With rev-vdW-DF2, we obtain for a two-dimensional (2D) nanosheet of tungsten disulfide a valence band maximum below the vacuum level of 5.9 eV.

With HSE06@PBE, we obtain for In2Al2GaP5 [C2] a calculated minimum direct band gap of 2.672 eV.

Calculations on La6AgIn intermetallic [P-6m2] with DFT (r2SCAN) yield an atomic volume of 32 Å^3/atom.

With DFT (PBEsol), we obtain for ordered Si0.5Ge0.25Sn0.25 [Pmm2] a lattice parameter along the a axis of 4.054 Å, a unit-cell edge length b of 4.076 Å, a length of lattice vector c of 5.782 Å, a ρ_calc of 4.301 g/cc, a mean NN distance of 2.448 Å and a shortest Ge nearest-neighbour distance of 2.431 Å.

In experiments on YTaO4 (P2/c), the optical gap is 5.1 eV (at an unstated temperature, from absorption and luminescence, on a powder). With DFT (PBE), we obtain for M'-YTaO4 [P2/c] (+2% uniaxial strain along [010]) a calculated band gap of 4.1 eV.

Calculations on Br2 Cu3 O4 Sr2 [I4/mmm] with DFT (PBEsol) yield a formation enthalpy of -1.5 eV atom⁻¹.

As measured, unstrained SrTiO3 (cubic perovskite) has a band gap of 3.3 eV (stated as direct at zone centre). With PBE0, we obtain for strontium titanate [P63/mmc] (+3.6% equibiaxial strain in (0001)) a calculated band gap of 3.9 eV.

With MACE-MPA-0 (machine-learned potential), we obtain for Al1 As4 B1 Ga2 [Pm] (+0.75% strain applied along the [100] axis) a ΔE vs. the undeformed cell of 0.281 meV/atom and a uniaxial stress (tension positive) of 0.566 GPa.

Calculations on CaF2-type cobalt disilicide with DFT (PBE) yield a DOS within ~0.2 eV of EF of 0.339 states/eV per atom and an avg. Fermi velocity vF of 7.513 10⁵ m/s.

With DFT (r2SCAN), we obtain for PbSnH8 [Amm2] (remark: doubtful: it includes the strain energy of another functional's geometry) a formation enthalpy of 0.2 eV atom⁻¹.

Calculations on YLuGaN3 [P3m1] with PET-OMAD-S (machine-learned potential) yield a min. optical phonon freq. at Γ (imag. as negative) of 76.03 1/cm.

With DFT (PBE), we obtain for CrNbC2 [P-6m2] a min. optical phonon freq. at Γ (imag. as negative) of 215.3 1/cm.

When GeS (Pnma) at ambient pressure is measured, the volume is 20.48 Å³/atom (diffraction). With SCAN, we obtain for rock-salt GeS [Fm-3m] (at 5 GPa) an atomic volume of 18 Å^3/atom.

With DFT (PBEsol), we obtain for HfZrCu [I4mm] a lattice parameter along the a axis of 3.159 Å, a length of lattice vector c of 11.06 Å, a ρ_calc of 10.03 g/cc and a mean NN distance of 2.799 Å.

With DFT (PBE), we obtain for Ti2Sn3O10 [P-421m] a mh* (harmonic average over directions) of 2.396 mₑ and a ΔE vs. Cmm2 order of -8.551 meV/atom.

Calculations on yttrium scandium indium nitride (YSc2InN4) [I4/mmm] (shear strain of +6.75% between the [110] and [001] directions) with DFT-LDA yield a ΔE vs. the undeformed cell of 22.21 meV/atom, a shear stress σs of 8.735 GPa and a mh* (harmonic average over directions) of 0.379 mₑ.

With DFT (PBEsol), we obtain for B1 hafnium nitride (-1.5% equibiaxial strain in (001)) a min. optical phonon freq. at Γ (imag. as negative) of 494.8 1/cm.

Calculations on GeZrN2 [R-3m] with rVV10 (remark: doubtful: the gap is so narrow that the bands may be inverted) yield an average electron effective mass of 0.70 mₑ.

With PET-OMAD-S (machine-learned potential), we obtain for Ru2CuAl [Pmn21] (+4.5% biaxial strain in the (001) plane) a ΔE vs. the undeformed cell of 50.02 meV/atom and a mean in-plane stress (negative in compression) of 14.06 GPa.

With EAM (force field), we obtain for Ni2Cu intermetallic [Fm-3m] (pressure: 20 GPa) an atomic volume of 12 Å^3/atom.

With MACE-MPA-0 (machine-learned potential), we obtain for FeCo3 intermetallic [Cmmm] an atomic volume of 11 Å^3/atom.

With DFT (PBE), we obtain for Cs2InBiBrCl5 [I4mm] (-2.25% uniaxial strain along [001]) an average electron effective mass of 0.26 mₑ.

Calculations on Pb2HgSn2Te5 [P4mm] (+1% biaxial strain in the (001) plane) with DFT-LDA (remark: doubtful: the k-mesh, or the interpolation on it, may be too coarse) yield a DOS within ~0.2 eV of EF of 0.343 states/eV per atom.

With DFT (PBEsol), we obtain for ordered Ge0.25Si0.75 [Cm] (-0.75% strain applied along the [100] axis) a lattice parameter along the a axis of 20.04 Å, a unit-cell edge length b of 3.898 Å, a length of lattice vector c of 6.729 Å, a ρ_calc of 3.149 g/cc, a mean NN distance of 2.357 Å and a shortest Si nearest-neighbour distance of 2.340 Å.

With SevenNet-0 (machine-learned potential), we obtain for As1 Ga4 P2 Sb1 [Amm2] (-1.5% strain applied along the [100] axis) a ΔE vs. the undeformed cell of 1.124 meV/atom and a uniaxial stress (tension positive) of -1.033 GPa.

Experimentally, unstrained In0.5Ga0.5P (alloy, F-43m) has a band gap of 1.9 eV (298 K, direct, random alloy (disordered Ga/In)). Calculations on ordered In0.5Ga0.5P [P-4m2] (fixed InGaAs2 cell) with HSEsol yield a calculated minimum direct band gap of 0.999 eV.

With DFT (PBE), we obtain for ordered ZnS0.5Se0.5 [P-4m2] (+2.4% strain applied along the [001] axis) a strain averaged over the two transverse directions of -0.829 %.

With DFT (PBEsol), we obtain for antiperovskite Sc3BIn [Pm-3m] a bulk elastic modulus of 82 GPa.

With DFT (r2SCAN), we obtain for cerium hafnium oxide (Ce2HfO6) [Immm] a calculated minimum direct band gap of 2.296 eV.

With optB88-vdW, we obtain for ordered InSe0.75S0.25 [P-6m2] (remark: doubtful: the gap is so narrow that the bands may be inverted) an average electron effective mass of 0.07 mₑ.

Calculations on Co6ZrSiGe5 [P-6m2] with DFT (PBE) yield a DOS within ~0.4 eV of EF of 0.703 states/eV per atom.

With revPBE, we obtain for Ca2CoAg [P4/mmm] (+2% biaxial strain in the (001) plane) a magnetization M of 0.2 μB/atom.